With GFN1-xTB (tight binding), we obtain for Si<sub>2</sub>GeSn (space group P3m1, #156) a volume per atom of 25.2 A^3/atom.
Calculations on B-Nb<sub>2</sub>O<sub>5</sub> (-1.5% uniaxial strain along [100]) with PBEsol yield a volume per atom of 11.9 A^3/atom. As measured, unstrained Nb2O5 (C2/c) has a volume of 11.91 Å³/atom (diffraction).
With CHGNet 0.3.0 (machine-learned potential), we obtain for In<sub>3</sub>GaN<sub>4</sub> (space group P3m1, #156) (+3.6% biaxial strain in the (10-10) plane) a volume per atom of 15.4 A^3/atom.
With PET-OMat-S+D3(BJ) (machine-learned potential), we obtain for quartz-type GeO<sub>2</sub> a volume per atom of 13.7 A^3/atom. In experiments on GeO2 (P3221), the volume is 13.53 Å³/atom (diffraction).
Calculations on MnCuTi<sub>2</sub>O<sub>6</sub> (space group R3, #146) with PET-OMat-S (machine-learned potential) yield a volume per atom of 10.8 A^3/atom.
Calculations on pyrite-type RuS<sub>2</sub> (space group Pa-3, #205) with PBEsol yield a volume per atom of 14.5 A^3/atom. As measured, it has a volume of 14.72 Å³/atom (diffraction).
With SevenNet-0 (machine-learned potential), we obtain for Pt<sub>2</sub>Ge (space group P6<sub>3</sub>/mmc, #194) (at 4.5 GPa) (remark: doubtful: it relaxed to a cell whose proportions differ from the given one's by over 8%) a volume per atom of 15.4 A^3/atom.
With TPSS, we obtain for rock-salt SnSe a volume per atom of 27.5 A^3/atom. Measurements on it find a volume of 27.27 Å³/atom (diffraction).
Calculations on MnRhNiGe (space group F-43m, #216) with PBEsol yield a volume per atom of 12.8 A^3/atom.
Calculations on tetragonal PbTiO3 (space group P4mm) with PBEsol yield a volume per atom of 12.6 A^3/atom. Experimentally, it has a volume of 12.66 Å³/atom (90 K, diffraction).
With PBEsol, we obtain for Nb<sub>3</sub>WO<sub>8</sub> (space group Immm, #71) (at 5 GPa) a volume per atom of 11.3 A^3/atom.
Calculations on TiTaMo<sub>2</sub> (space group Imm2, #44) with SevenNet-0 (machine-learned potential) yield a volume per atom of 16.5 A^3/atom.
With PBEsol, we obtain for LuAl<sub>3</sub>O<sub>6</sub> (space group R3, #146) a volume per atom of 9.6 A^3/atom.
With PBEsol, we obtain for Ga4AlAs5 (space group Imm2) a volume per atom of 23.0 A^3/atom.
Calculations on NaLiMn2S4 (space group Pm) (-1.5% biaxial strain in the (001) plane) with MACE-MPA-0 (machine-learned potential) yield a volume per atom of 21.5 A^3/atom.
With SevenNet-l3i5 (machine-learned potential), we obtain for NiO (space group P42/mmc) a volume per atom of 11.4 A^3/atom. In experiments on NiO (Fm-3m), the volume is 9.12 Å³/atom (diffraction).
With LDA, we obtain for BiAlS<sub>3</sub> (space group R3c, #161) (at 0.5 GPa) a volume per atom of 20.3 A^3/atom.
Calculations on Ga<sub>3</sub>BP<sub>4</sub> (space group R3m, #160) with GFN1-xTB (tight binding) yield a volume per atom of 20.0 A^3/atom.
Calculations on stannite Cu<sub>2</sub>HgSiTe<sub>4</sub> (space group I-42m, #121) with PBEsol yield a volume per atom of 27.4 A^3/atom.
With PBE, we obtain for Cu2MnPtS4 (space group I-42m) (remark: doubtful) a volume per atom of 18.7 A^3/atom.
Calculations on zinc-blende CdS (+2% uniaxial strain along [001]) with PBEsol yield a volume per atom of 24.9 A^3/atom. Measurements on unstrained CdS (F-43m) find a volume of 24.81 Å³/atom (diffraction).
Calculations on Ba<sub>2</sub>ZrHfO<sub>6</sub> (space group Fm-3m, #225) with PBE yield a volume per atom of 15.0 A^3/atom.
Calculations on HfSi<sub>5</sub>Ge<sub>5</sub>C (space group Cm, #8) with revPBE yield a volume per atom of 21.3 A^3/atom.
Calculations on Zn<sub>3</sub>S<sub>2</sub>Se (space group P3m1, #156) with PBE yield a volume per atom of 21.3 A^3/atom.